DFT results

aluminum nitride (under biaxial strain of +1.5% in the (0001) plane) was studied in r²SCAN+D3(BJ) (remark: without LO-TO splitting), where its highest Γ-point phonon frequency equals 735 cm^-1. Experiment gives AlN (F-43m) a highest zone-centre phonon of 646 cm⁻¹ (film, infrared spectroscopic ellipsometry). InGaPBi [P3m1] was studied in DFT-HSE06, where its theoretical electronic band gap equals 0.00 eV. Al2AsSb [P4/mmm] was studied in PET-MAD-S 1.6 (machine-learned potential), where its formation enthalpy equals -0.05 eV atom⁻¹. BaSrHf2O6 [P4/mmm] was studied in SCAN, where its theoretical direct gap Eg,dir equals 4.449 eV.